First-principles data

| compound | symmetry | lab value | functional | remark | result |
|---|---|---|---|---|---|
| BaCuSeF | P4/nmm | - | DFT (PBE) | - | formation enthalpy -2.0 eV atom⁻¹ |
| Ruddlesden–Popper Sr3Ti2O7 | I4/mmm | - | DFT-LDA | - | theoretical direct band gap 2.15 eV |
| CoGa3 | P42/mnm | formation enthalpy = -117.6 kJ/mol (powder, 298 K, direct synthesis calorimetry) | revPBE | - | formation enthalpy -0.2 eV atom⁻¹ |
| Gd(NO₃)(OH)₂ | P2₁ | - | r2SCAN+D3 | in its own antiferromagnetic order | net spin moment 0.0 μB/atom |